DFT results

[PBEsol] IrLaSi3 (I4mm), -3% biaxial strain in the (001) plane (remark: without LO-TO splitting): maximum zone-center phonon frequency (no LO-TO splitting) = 402 cm⁻¹
[PBEsol] FeOsSb3As (Pm), -1.5% uniaxial strain along [010] (remark: doubtful): electronic DOS in a window of about ±0.2 eV centered on the Fermi energy = 0.246 states/eV per atom
[PBE] NbGaC2 (P6_3mc): Debye temperature ΘD from the average sound velocity = 446.4 K
[r2SCAN] VTiO4 (P2_1/c): maximum atom-resolved spin moment = 0.984 μB
[HSE06] InAlGaScO6 (R3), +1.5% uniaxial strain along [0001]: calculated direct band gap = 5.026 eV
[revTPSS] W3VGe4Si4 (Imm2): ΔHf = -0.32 eV per atom
[PBE] CoPdB2 (P2_1/m): calculated density = 8.380 g cm⁻³, mean NN distance = 1.977 angstrom, lattice parameter a = 4.117 angstrom, b-axis length = 3.116 angstrom, unit-cell parameter c = 5.820 angstrom, interaxial angle β in the conventional cell = 97.10 degrees
[SevenNet-l3i5 (machine-learned potential)] B2 RuSc (Pm-3m): volume per atom = 16.6 Å^3/atom [experiment: volume 16.43 Å³/atom (diffraction)]
[r2SCAN] Ge2STe (Cm), -1% biaxial strain in the (001) plane (remark: doubtful): lattice parameter a = 7.627 angstrom
[r2SCAN+SOC] InBiAsSb (R3m) (remark: doubtful): mean Fermi speed = 9.253 10⁵ m/s
[HSE06] Hg2SSe (P-4m2), on the lattice of Cd2SSe: calculated direct band gap = 0.162 eV
[rev-vdW-DF2] ZrS2, sheet: conduction band minimum below the vacuum level = 5.50 eV